First-principles data

formula	symmetry	system	theory	remark	result	expt.
spinel MnFe2O4	Fd-3m	-	r2SCAN+U with independent particles and r2SCAN+U's gap, where absorption reaches 1 per μm	0.62 eV above the gap	photon energy at α = 1 × 10⁴ cm⁻¹ 1.65 eV	-
tetrataenite (FeNi)	-	-	r²SCAN	-	average volume per atom 11.2 Å³ per atom	volume 11.49 Å³/atom (diffraction)
Al4GeSb2Te	I-42m	-	r2SCAN+rVV10, harmonic	-	min ω_opt(Γ) (r2SCAN, < 0 if imaginary) 72 1/cm; r2SCAN wavenumber of the highest optical mode at Γ excluding the non-analytical term 363 1/cm; lowest cell-doubling phonon frequency (r2SCAN, negative if imaginary) 51 1/cm; largest-magnitude imaginary frequency in the r2SCAN phonon spectrum (shown as negative, 0 if none) 0 1/cm; maximum phonon energy ħω_max (r²SCAN) 377 1/cm; mode-averaged phonon frequency ω_avg from the r2SCAN meta-GGA 201 1/cm	-
lanthanum diphosphide	Cc	-	r²SCAN	-	net spin moment 0.00 μB per atom	-
NaCdSbS3	C2/c	-	HSE06 with spin-orbit coupling	-	offset of the lowest direct bandgap above the fundamental bandgap (HSE06 hybrid functional with spin–orbit interaction) 0.08 eV; spin–orbit lowering of the HSE06 gap E_g 0.00 eV	-
LiMnTiO4	C2/c	-	r2SCAN+U	-	formation energy from the elements -2.64 eV/atom	-
Zr3Co3In	Cmcm	-	r²SCAN	-	formation energy from the elements -0.20 eV/atom	-
LuNbC2	R-3m	-	GGA-PBEsol	-	lowest principal resistivity ρ_min at 300 K (phonon scattering only) 20.99 micro-ohm cm; ρ_max/ρ_min over crystal directions 1.25; electron-phonon resistivity at 77 K in the Ziman approximation 1.97 micro-ohm cm; temperature coefficient of the phonon-limited resistivity at 300 K 0.471 % per K; electron momentum relaxation time at 300 K (Drude model) 20.0 fs; plasma frequency (PBEsol) 3.18 eV	-
AgIn5Se8	P-42m	-	DD-RSH-CAM with spin-orbit coupling	-	computed bandgap 1.52 eV	band gap 1.1 eV (polycrystal, UV-vis absorption edge)
V5Cr	Cmmm	-	revTPSS	-	net spin moment 0.00 μB per atom	-
L21 Co2VAl	-	double counting: fixed, bands: pbesol, kelvin: 600	PBEsol+DMFT at 600 K with a fixed double counting	-	relative resistivity variation (assumed scattering rate 1/τ → 0.1/τ) 37 %; paramagnetic PF (DMFT, 600 K) 10.0 μW/(cm K²); electronic contribution to the thermal conductivity of the paramagnetic phase at 600 K (DMFT) 10.5 W/(m·K)	-
La3GaGe3	Imm2	-	r²SCAN	-	computed bandgap 0.00 eV	-
Mn3FeGe2	Amm2	(013) facet	r²SCAN	-	surface formation energy 1.16 J/m^2	-
pentaniobium trisilicide	I4/mcm	(102) facet	r²SCAN	-	surface formation energy 2.55 J/m^2	-
Sr5Al6O14	Cmc21	(111) facet	r²SCAN	-	surface formation energy 1.11 J/m^2	-
HfTaSe	P4/nmm	-	optB86b-vdW	-	average volume per atom 19.7 Å³ per atom	-